DFT results

* Pb4Cd3SnSe8 (Pm), neutral vacancy on the Cd sublattice (V(Cd)) (site 3 of 3), 32-atom cell: HLE17 calculated widest DOS gap near the Fermi level EF 0.953 eV, calculated highest occupied to lowest unoccupied eigenvalue gap 0.000 eV
* YScAl2N4 (R3m), Zr substituting for Y, 1 in 4: HSE06 calculated widest DOS gap near the Fermi level EF 0.841 eV, calculated highest occupied to lowest unoccupied eigenvalue gap 0.000 eV
* SrMg2CrN4 (Pmn21): HSE06 calculated widest DOS gap near the Fermi level EF 2.800 eV, calculated highest occupied to lowest unoccupied eigenvalue gap 2.800 eV
* alpha-PbO2-type GeO2 (Pbcn), Ni substituting for Ge, 1 in 8: HSE06 (remark: doubtful) calculated widest DOS gap near the Fermi level EF 2.599 eV [experiment: undoped GeO2 (rutile, P42/mnm): band gap 4.68 eV (10 K, optical absorption)]
* Ba2HgSbBi (Cmc2_1): HSE06 calculated widest DOS gap near the Fermi level EF 0.305 eV, calculated highest occupied to lowest unoccupied eigenvalue gap 0.305 eV
* KBaSb (F-43m), substitutional Te impurity at the Sb site (Te(Sb)), 1 in 8: PBEsol (remark: doubtful: the moment doesn't fit the electron count, so bands are partly filled on this k-mesh) calculated widest DOS gap near the Fermi level EF 0.945 eV, calculated highest occupied to lowest unoccupied eigenvalue gap 0.000 eV
* melilite-type Ba2MgGe2O7: HSE06 calculated widest DOS gap near the Fermi level EF 5.532 eV, calculated highest occupied to lowest unoccupied eigenvalue gap 5.532 eV
* Ca3Al2O6 (I4/mmm), substitutional S impurity at the O site (S(O)) (next to 1 Al), 1 in 30: r2SCAN calculated widest DOS gap near the Fermi level EF 3.232 eV, calculated highest occupied to lowest unoccupied eigenvalue gap 3.232 eV